First-principles data

Within DFT (LDA), Ge5Si3 [P3m1] is found to have a volume of 21.2 Å³/atom.
Within DFT-PBE, YAlO3 [Pnma] is found to have a volume of 10.4 Å³/atom. As measured, YAlO3 (P63/mmc) has a volume of 12.34 Å³/atom (diffraction).
Within PET-OMat-S (machine-learned potential), Au₃Li [Pm3̄m] is found to have a volume of 16.7 Å³/atom. Experiment gives it a volume of 15.68 Å³/atom (diffraction).
GaCu2InO4 [P2/m] was studied in DFT-PBE, where its volume equals 12.8 Å³/atom.